DFT results

Task: estimate the r2SCAN result for Zr2OF5 (space group I4/mmm).
Answer: density of states within about 0.2 eV of the Fermi energy 0.476 states/eV per atom

Task: estimate the evGW0@PBEsol result for SrSn$_3$Ti$_4$O$_{12}$ (space group Amm2) (at 16 GPa).
Answer: calculated lowest direct bandgap 2.799 eV

Q: What does SCAN+rVV10 give for Li$_2$SnGeSe$_4$ (space group Cm) (remark: doubtful: it includes the strain energy of another functional's geometry)?
A: The formation enthalpy is -0.75 eV atom⁻¹.

Q: What does GW (G0W0 from r²SCAN) give for MnHgF$_2$ (space group C2/m) (biaxially strained by +3% in the (001) plane)?
A: The calculated bandgap energy is 1.83 eV.

Q: What does r2SCAN give for MoCo$_4$Ga$_3$ (space group P4/mmm)?
A: The frequency of the lowest Γ-point optical mode (negative values denote imaginary frequencies) is 98.45 cm⁻¹.

Task: estimate the WC result for BeCd$_3$SeTe$_3$ (space group Amm2).
Answer: CBM effective mass 0.09 m_e

Q: What does PBEsol0 give for chalcopyrite CdSnP$_2$ (space group I$\bar{4}$2d)?
A: The calculated bandgap energy is 1.66 eV.
Experimentally, CdSnP2 (I-42d) has a band gap of 1.15 eV (chalcopyrite).

Task: estimate the PBEsol result for L10 FePt (space group P4/mmm).
Answer: cell volume per atom 13.4 Å³ per atom
As measured, FePt (P4/mmm) has a volume of 13.70 Å³/atom (diffraction).

Task: estimate the r2SCAN result for ordered Hg$_{0.6}$Zn$_{0.4}$Se (space group Cm) (under uniaxial strain of +3% in the [100] direction).
Answer: cell parameter a 14.44 angstrom, cell parameter along the b axis 4.188 angstrom, lattice constant c 10.36 angstrom, crystal density 6.951 g cm⁻³, average distance from each atom to its closest neighbor 2.534 angstrom and shortest Hg–neighbor distance in the first coordination shell 2.674 angstrom

Task: estimate the PBEsol result for ordered Mn$_8$Si$_{0.5}$Ge$_{0.5}$ (space group C2/m).
Answer: density of states within about 0.4 eV of the Fermi energy 1.244 states/eV per atom

Q: What does PET-OMAD-S (machine-learned potential) give for In$_3$GaAs$_3$Sb (space group P4/mmm)?
A: The frequency of the lowest Γ-point optical mode (negative values denote imaginary frequencies) is -54.38 cm⁻¹.

Q: What does rev-vdW-DF2 give for SnSSe (space group P6$_3$mc)?
A: The CBM effective mass is 0.28 m_e.

Task: estimate the HSE06 result for Ti2SiCrC4 (space group P3m1, No. 156).
Answer: formation enthalpy 0.01 eV atom⁻¹

Q: What does HSE06 give for Cs$_2$TlCl$_5$ (space group I4mm) (under uniaxial strain of -1.5% in the [110] direction)?
A: The cell volume per atom is 38.6 Å³ per atom.
When unstrained Cs2TlCl5 (Pnma) is measured, the volume is 32.49 Å³/atom (diffraction).

Task: estimate the r²SCAN+rVV10 result for SnGeSSe (space group P2$_1$/m).
Answer: cell volume per atom 24.3 Å³ per atom

Task: estimate the r2SCAN result for ordered Hf$_{0.5}$Zr$_{0.5}$In$_3$ (space group P4/nmm).
Answer: cell parameter a 4.315 angstrom, lattice constant c 19.05 angstrom, crystal density 8.976 g cm⁻³ and average distance from each atom to its closest neighbor 3.051 angstrom

Q: What does HSE06 give for BaAl$_2$HfO$_6$ (space group R32)?
A: The calculated lowest direct bandgap is 4.838 eV and the directionally averaged hole effective mass (harmonic mean) is 1.000 m_e.

Q: What does PET-OMat-S (machine-learned potential) give for Ti4IrNi3 (space group R-3m)?
A: The incompressibility is 169 GPa.

Task: estimate the BEEF-vdW result for TaAl$_6$ (space group C2/m).
Answer: density of states within about 0.2 eV of the Fermi energy 0.476 states/eV per atom

Task: estimate the B3LYP result for LiAcFeH$_6$ (space group P3m1).
Answer: calculated bandgap energy 3.13 eV

Task: estimate the PET-OMat-S (machine-learned potential) result for MgLi2SiS4 (space group Ama2).
Answer: Hill shear modulus 10.37 GPa, E$_{Hill}$ 27.66 GPa, frequency of the highest optical mode at Γ in the computed cell 577.4 cm⁻¹, ΔE relative to the I$\bar{4}$2m configuration 182.3 meV per atom, Hill-averaged Poisson ratio 0.334 and polycrystalline longitudinal elastic wave velocity v$_l$ 4.657 km s⁻¹

Q: What does revTPSS give for InAl$_3$As$_2$Bi$_2$ (space group P3m1) (lattice fixed to that of InAl$_3$As$_2$Sb$_2$)?
A: The density of states within about 0.2 eV of the Fermi energy is 0.137 states/eV per atom.

Q: What does mBEEF give for RuNi5Si6 (space group Pmm2)?
A: The calculated bandgap energy is 0.00 eV.

Q: What does TM give for MgInSnSb (space group P4mm)?
A: The density of states within about 0.2 eV of the Fermi energy is 0.395 states/eV per atom and the mean Fermi velocity ⟨v$_F$⟩ is 9.613 10⁵ m/s.

Q: What does revTPSS give for Ru$_2$Al$_3$ (space group I4/mmm) (biaxially strained by -1.5% in the (001) plane)?
A: The density of states within about 0.2 eV of the Fermi energy is 0.280 states/eV per atom.

Q: What does r2SCAN give for Ca2MnBiO6 (space group C2/m) (-1.6% uniaxial strain along [010])?
A: The cell volume per atom is 12.4 Å³ per atom.

Q: What does r2SCAN give for Rb$_3$SiH$_7$ (space group P4/mbm) (lattice fixed to that of K$_3$SiH$_7$)?
A: The average distance from each atom to its closest neighbor is 2.006 angstrom and the average first-shell bond length around the Rb site is 2.760 angstrom.

Q: What does HSE06 give for Pb$_2$HgSeTe$_2$ (space group I4/mmm)?
A: The formation enthalpy is -0.32 eV atom⁻¹.

Q: What does HSE06 give for KTaO$_3$ (space group Pm$\bar{3}$m)?
A: The CBM effective mass is 0.40 m_e.
In the lab, it shows an electron mass of 0.69 m_e (perovskite).

Task: estimate the HSE06 result for Lu3O8 (space group P-62m).
Answer: cell volume per atom 14.5 Å³ per atom

Q: What does r2SCAN give for ilmenite-type CaSnO$_3$?
A: The CBM effective mass is 0.38 m_e.

Task: estimate the r2SCAN result for weberite-type La$_3$NbO$_7$ (space group Pnma) (remark: without LO-TO splitting).
Answer: maximum zone-center phonon frequency (no LO-TO splitting) 821 cm⁻¹